First-principles data

HSE06@PBE gives ordered Hf0.5Zr0.5O2 (P-4m2) a calculated band gap of 6.29 eV.
PBEsol gives rock-salt lead(II) selenide (Fm-3m) ((001) biaxial strain, ε = -1%) a strain energy per atom of 2.674 meV/atom and a half-trace of the in-plane stress tensor (compression negative) of -1.553 GPa.
PET-OMat-S (machine-learned potential) predicts that CaMnO2 (C2/m) has a cell volume per atom of 12.7 A^3/atom.
BLYP predicts that SiO2 (silicon dioxide) (P6_322) (4 GPa) has a cell volume per atom of 15.1 A^3/atom. Measurements on SiO2 (P3221) at ambient pressure find a volume of 12.56 Å³/atom (298 K, diffraction).
PBE0 predicts that BaSrTi2O6 (BST 50/50) (Pm) (6 GPa) has a calculated band gap of 4.17 eV. In the lab, Ba0.5Sr0.5TiO3 (alloy, Pm-3m) shows an optical gap of 3.05 eV (film, spin-coated at 5500 rpm on Si, annealed at 850 C, Tauc plot from reflectance).
r2SCAN gives W2MoN3 (Amm2) (+1% biaxial strain in the (001) plane) a near-Fermi-level density of states (DOS, window half-width ≈ 0.2 eV) of 0.520 states/eV per atom and a half-trace of the in-plane stress tensor (compression negative) of 7.785 GPa.
PBE+U predicts that Gd3Pd2Si3 (Cmcm) has a cell volume per atom of 20.2 A^3/atom.
PBEsol predicts that cubic perovskite PbSnO3 (Pm-3m) has a cell volume per atom of 13.6 A^3/atom. As measured, PbSnO3 (Fd-3m) has a volume of 15.39 Å³/atom (diffraction).